Calculations on Al2Pt2Y (P4/nmm, tetragonal) with r2SCAN yield an atomic volume of 18.2 Å³ per atom. Calculations on ordered Ga0.5Al0.5 (Cmc21, orthorhombic) with r2SCAN yield an atomic volume of 19.4 Å³ per atom. With r2SCAN+rVV10, we obtain for antifluorite Rb2O (Fm-3m) an atomic volume of 25.0 Å³ per atom. Measurements on it find a volume of 25.52 Å³/atom (diffraction). With r2SCAN+rVV10, we obtain for RhInAg2F8 (P2, monoclinic) an atomic volume of 14.5 Å³ per atom. Calculations on Hf3Te2 (I4/mmm, tetragonal) with r2SCAN+D4 yield an atomic volume of 25.2 Å³ per atom. Calculations on ordered In0.5Ga0.5Cl3 (P312, trigonal) with r2SCAN+rVV10 yield an atomic volume of 24.8 Å³ per atom. With r2SCAN, we obtain for Al2In2Ba (I4/mmm, tetragonal) an atomic volume of 26.7 Å³ per atom. Calculations on Al2PtSrSi (I4mm, tetragonal) with r2SCAN yield an atomic volume of 19.6 Å³ per atom. With r2SCAN, we obtain for RbSb2F11 (P-1, triclinic) an atomic volume of 15.4 Å³ per atom. Calculations on PdOsAs4 (Fdd2, orthorhombic) with r2SCAN+rVV10 yield an atomic volume of 17.9 Å³ per atom. With vdW-DF3-opt2, we obtain for ZrAsTe (Immm, orthorhombic) an atomic volume of 22.7 Å³ per atom. With r2SCAN+rVV10, we obtain for AuBaTeCl (P4/nmm, tetragonal) an atomic volume of 27.9 Å³ per atom. With r2SCAN+U, we obtain for Fe2ZnGeO6 (R3, rhombohedral) an atomic volume of 10.0 Å³ per atom. With r2SCAN, we obtain for Ir3NbZr4Sc2 (P4/mbm, tetragonal) an atomic volume of 20.6 Å³ per atom. With r2SCAN, we obtain for KIO3 (P1, triclinic) an atomic volume of 17.8 Å³ per atom. Experimentally, it has a volume of 17.76 Å³/atom (diffraction). With r2SCAN, we obtain for NbSiAs (P4/nmm, tetragonal) an atomic volume of 16.2 Å³ per atom. Experiment gives it a volume of 16.04 Å³/atom (diffraction). Calculations on D022 Al3Ti with r2SCAN yield an atomic volume of 15.7 Å³ per atom. Calculations on Sn2KBrF4 (P4/mmm, tetragonal) with r2SCAN yield an atomic volume of 19.4 Å³ per atom. Calculations on KN3 (R-3m, rhombohedral) with r2SCAN+rVV10 yield an atomic volume of 19.7 Å³ per atom. When KN3 (I4/mcm) is measured, the volume is 16.62 Å³/atom (diffraction). With PBEsol, we obtain for LaCd (Pmma) an atomic volume of 27.6 Å³ per atom. Measurements on LaCd (Pm-3m) find a volume of 29.66 Å³/atom (diffraction). Calculations on Be4ZnSe5 (R3m, rhombohedral) with r2SCAN yield an atomic volume of 18.3 Å³ per atom. Calculations on Ga2Pd2Sr (I4/mmm, tetragonal) with PBEsol yield an atomic volume of 19.6 Å³ per atom. With r2SCAN, we obtain for AlTi2C MAX phase (P63/mmc, hexagonal) an atomic volume of 13.9 Å³ per atom. With r2SCAN, we obtain for URb2O4 (I4/mmm, tetragonal) an atomic volume of 18.9 Å³ per atom. Calculations on YNi2Be2 (I4/mmm) with r2SCAN+rVV10 yield an atomic volume of 13.1 Å³ per atom. Calculations on SrMgAsH (P3m1) with HSE06 yield an atomic volume of 20.3 Å³ per atom. With r2SCAN, we obtain for Mg2Ir3Al2 (I4/mmm) an atomic volume of 14.8 Å³ per atom. Calculations on CuBa2LiAs2 (P-6m2, hexagonal) with PBE yield an atomic volume of 26.3 Å³ per atom. Calculations on AuCl (P42/ncm, tetragonal) with vdW-DF-cx yield an atomic volume of 24.6 Å³ per atom. With r2SCAN+rVV10, we obtain for Si2HI (P3m1) an atomic volume of 23.3 Å³ per atom. Calculations on BaCaO2 (R-3m) with r2SCAN+rVV10 yield an atomic volume of 17.1 Å³ per atom. With r2SCAN, we obtain for Ti2H (Pmmm, orthorhombic) an atomic volume of 12.6 Å³ per atom.